## 2H-YCuO2 in P63/mmc
r2SCAN meta-GGA results
volume per atom: 15.3 Å³ per atom

## GeBi2Te4 in R-3m
r2SCAN+rVV10 results
remark: without LO-TO splitting
ω_max(Γ): 153 cm⁻¹
expt.: highest zone-centre phonon 152 cm⁻¹ (single crystal, 300 K, Raman scattering)

## trigonal NScZr in P3m1
r2SCAN meta-GGA results
product of resistivity and electron mean free path in the ab plane: 17.10 10⁻¹⁶ Ω m²
ρ0λ along c: 27.18 10⁻¹⁶ Ω m²

## hexagonal MoN in P63/mmc, ε_biax = +2.4% in the (10-10) plane, all other strains zero
LAK results
calculated bandgap: 0.00 eV
expt.: unstrained MoN (phase not stated): band gap 0 eV (a metal, no gap)

## trigonal B2GaP2Sb in P3m1
HSE06 hybrid DFT results
conduction-band effective mass: 0.32 m_e

## tetragonal Mg5Y3 in I4/mmm
HISS results
calculated bandgap: 0.00 eV

## orthorhombic Rh3Ru in Pmmm
DFT-LDA results
volume per atom: 13.3 Å³ per atom

## half-Heusler GePdTi
GGA-PBEsol results
elastic constant C44: 77.60 GPa
Poisson's ratio (Hill): 0.337
aggregate compressional wave velocity VP: 5.501 km/s
polycrystalline transverse sound velocity: 2.729 km/s
θD from elastic constants: 355.0 K